- MgZn7S5Te3 (Cm), Bi substituting for S (site 4 of 5), 1 in 10: HSE06 hybrid DFT computed widest gap near the Fermi level 0.841 eV, computed gap between filled and empty levels 0.640 eV, net spin moment of the cell 1 μB, largest spin moment on one atom 0.291 μB
- InPbClI2, 2D sheet: HSE06 hybrid DFT computed widest gap near the Fermi level 2.845 eV, computed gap between filled and empty levels 2.845 eV
- Ga4P3Sb (No. 38): DD-RSH-CAM+SOC computed widest gap near the Fermi level 0.698 eV, computed gap between filled and empty levels 0.698 eV
- M-type GdTaO4 (C2/c), Se substituting for Ta, 1 in 4: HSE06 hybrid DFT computed widest gap near the Fermi level 2.501 eV, computed gap between filled and empty levels 1.925 eV, net spin moment of the cell 29 μB, largest spin moment on one atom 6.944 μB
- Cd2HgZn2Te5 (Cm), neutral Zn vacancy (site 1 of 2), 30-atom cell: HSE06 hybrid DFT (remark: doubtful: the run may have ended in a false, metastable or unconverged electronic or spin state) computed widest gap near the Fermi level 1.041 eV
- Zn4STe3 (No. 156), Sb_Te (site 2 of 3), substituted fraction x = 1/12: HSE06 hybrid DFT (remark: doubtful) computed widest gap near the Fermi level 1.040 eV
- Ag2V4O11 (P-1), Ta substituting for V (site 2 of 2), 1 in 8: BLYP (remark: doubtful: the cells may differ in a second way, such as a distortion that only some of them made, so their differences needn't come from the stated change) computed widest gap near the Fermi level 1.335 eV, computed gap between filled and empty levels 1.335 eV; vs experiment: Ag2V4O11 (C2/m): band gap 2.0 eV (nanostructure, diffuse reflectance)
- Ba2LaTaO6 (No. 148): rSCAN computed widest gap near the Fermi level 4.214 eV, computed gap between filled and empty levels 4.214 eV
- Pt2Se3Te, 2D sheet: HSEsol computed widest gap near the Fermi level 0.804 eV, computed gap between filled and empty levels 0.804 eV
- MgZnSnO4 (No. 8): mBJ computed widest gap near the Fermi level 1.837 eV, computed gap between filled and empty levels 1.837 eV
- K2Na2SSe (No. 99), neutral Va_S, supercell of 48 atoms: HSE06 hybrid DFT (remark: doubtful) computed widest gap near the Fermi level 2.089 eV, computed gap between filled and empty levels 1.385 eV
- Mg2Sc3GaO8 (No. 8), Cl_O (site 5 of 8), substituted fraction x = 1/16: HSE06 hybrid DFT computed widest gap near the Fermi level 4.590 eV, computed gap between filled and empty levels 0.000 eV